Simulation summary

1. CdZnS2 (F-43m): PBEsol theoretical band gap 1.17 eV
2. Li2O6SbTa (R3): SevenNet-0 (machine-learned potential) (remark: without LO-TO splitting) highest zone-center phonon 813 cm-1
3. pyrite-type zinc disulfide: PET-MAD-S 1.6 (machine-learned potential) longitudinal speed of sound in a polycrystal 5.696 km/s, transverse speed of sound in a polycrystal 3.094 km/s, elastic Debye temperature 396.0 K
4. CaHf2O6Sn (Amm2): r2SCAN lowest optical phonon at the zone centre (negative if imaginary) -102.9 cm⁻¹
5. ordered GaP0.875As0.125 (R3), (0001)-plane biaxial strain: +2%: GFN1-xTB (tight binding) volume 21.6 Å³/atom
6. Ta2NbCN2 (Cm): PBE density of states within about 0.4 eV of the Fermi level 0.237 states/eV per atom, energy relative to the Amm2 order -3.195 meV/atom
7. Au2CuPd3Sn6 (P-3m1): PW91 theoretical band gap 0.00 eV
8. BiAlSb2Te6 (R3m), +2.4% biaxial strain in the (0001) plane, other dimensions held: optB88-vdW energy relative to the unstrained cell 10.57 meV/atom, mean in-plane stress, positive in tension 2.010 GPa
9. wurtzite aluminium arsenide, in the unit cell of GaAs: PBEsol bulk modulus 72 GPa [measured: unstrained AlAs (zincblende, F-43m): bulk modulus = 77 GPa]
10. LiMnAs (P4/nmm): PBEsol volume 16.8 Å³/atom [measured: volume = 18.72 Å³/atom (diffraction)]
11. ordered Cs0.5K0.5HF2 (I422), (001)-plane biaxial strain: +2.4%: PBEsol volume 16.6 Å³/atom
12. Bi2O2Te (I4/mmm): WC density of states within about 0.2 eV of the Fermi level 0.045 states/eV per atom